Calculated properties

Compound & Symmetry & Case & experimental value & Method & Remark & Calculated least direct gap [eV] \\
\hline
LiSrAl3N4 & P-1 & on the r2SCAN structure & - & HSE06 with spin-orbit coupling & - & 4.39 \\
antifluorite Mg$_2$Sn & - & - & smallest direct gap 1.2 eV & HSE06+D3 & - & 2.34 \\
Cs$_2$Hg$_3$I$_8$ & Cm & on the r2SCAN+rVV10 structure & - & HSE06 with spin-orbit coupling & - & 2.31 \\
demicheleite-(Cl) (BiSCl) & - & on the r2SCAN+rVV10 structure & band gap 1.89 eV (SbSI type) & QSGW with the vertex & - & 3.05 \\
wolframite-type MnMoO$_4$ & P2/c & - & - & PBE & - & 0.87 \\
cubic CsSnCl$_3$ & Pm$\bar{3}$m & - & band gap 2.83 eV (cubic perovskite, powder, 300 K, UV-visible diffuse reflectance) & LDA & - & 0.24 \\
K$_4$Nb$_6$O$_{17}$ & Pna2$_1$ & on the r2SCAN structure & band gap 3.4 eV (layered structure) & mTASK & - & 3.97 \\
Ca$_4$Al$_6$WO$_{16}$ & I$\bar{4}$3m & - & - & PBE0 & - & 6.29 \\
perovskite RbMnF$_3$ & - & - & - & r²SCAN0 & - & 6.90 \\
Ruddlesden–Popper Sr$_3$Ti$_2$O$_7$ & - & - & - & HSE06 & - & 3.77 \\
Nb$_3$Se$_5$Cl$_7$ & P2$_1$/m & on the r2SCAN+rVV10 structure & band gap 1.49 eV (monoclinic, 300 K) & PBE0 & it relaxed far from the starting structure & 2.76 \\
CuHg(SeO$_3$)$_2$ & P2$_1$/c & - & - & PBE0 & - & 4.62 \\
yellow-phase CsSnI3 & Pnma & on the r2SCAN+rVV10 structure & - & HSE06 with spin-orbit coupling & - & 2.57 \\
Na2CdSnS4 & C2 & on the r2SCAN+rVV10 structure & - & DD-RSH-CAM with spin-orbit coupling & - & 3.92 \\
Sn$_2$P$_2$S$_6$ & Pc & - & - & PBEsol & - & 1.78 \\
defect chalcopyrite ZnGa$_2$S$_4$ & - & - & - & r²SCAN+rVV10 & - & 2.95 \\
cubic CaTiO3 & Pm-3m & - & CaTiO3 (orthorhombic perovskite, Pnma): smallest direct gap 3.5 eV (Gamma-Gamma, approximate) & r²SCAN0 & - & 5.02 \\
BaMnF$_4$ & Cmc2$_1$ & - & - & r²SCANh & - & 4.65 \\
Co$_3$O$_4$ & Fd$\bar{3}$m & - & - & PBE+U & - & 2.12 \\
BiPS$_4$ & Ibca & - & - & r²SCAN0 & - & 3.38 \\
CoP2 & P21/c & - & band gap 0.34 eV (powder, temperature dependence of resistivity) & HSE06 & - & 0.57 \\
SrBi$_2$O$_6$ & P$\bar{3}$1m & on the r2SCAN structure & - & DD-r²SCANH with spin-orbit coupling & - & 3.87 \\
rock-salt CaSe & Fm-3m & - & smallest direct gap 4.9 eV (NaCl structure, 2 K, at X) & revPBE+D3 & - & 2.99 \\
Ba$_2$TiGe$_2$O$_8$ & Cmm2 & - & - & HSE06+D3 & - & 5.77 \\
AgBiP$_2$Se$_6$ & R$\bar{3}$ & on the r2SCAN+rVV10 structure & smallest direct gap 1.67 eV (at 20 K, by thermoreflectance, on a thin flake) & DD-r²SCANH with spin-orbit coupling & - & 1.75 \\
BiSeI & Pnma & on the r2SCAN+rVV10 structure & BiSeI (Pnma): smallest direct gap 1.39 eV (film, room-temperature photoluminescence peak) & an optimally tuned hybrid with spin-orbit coupling & - & 1.69 \\
NaInSe2 & R-3m & - & - & LAK & - & 1.93 \\
tetragonal Na$_3$PS$_4$ & - & - & band gap 4.05 eV (powder, UV-vis diffuse reflectance) & HSE06+D3 & - & 3.29 \\
cotunnite (PbCl$_2$) & - & on the r2SCAN+rVV10 structure & band gap 4.86 eV (orthorhombic, 5 K, from n=1 and n=2 excitons, assumed hydrogenic, exciton series) & an optimally tuned hybrid with spin-orbit coupling & - & 5.12 \\
InSb & - & - & band gap 0.18 eV (sphalerite, at Γ) & HSE06 & - & 0.29 \\
Rb$_3$Sb$_2$Br$_9$ & P$\bar{3}$m1 & on the r2SCAN+rVV10 structure & optical gap 2.48 eV & PBE0 & - & 2.96 \\
rock-salt HoN & - & on the r2SCAN structure & HoN (Fm-3m): smallest direct gap 1.48 eV (film, optical spectroscopy) & HSE06 & 4f levels left out & 1.36 \\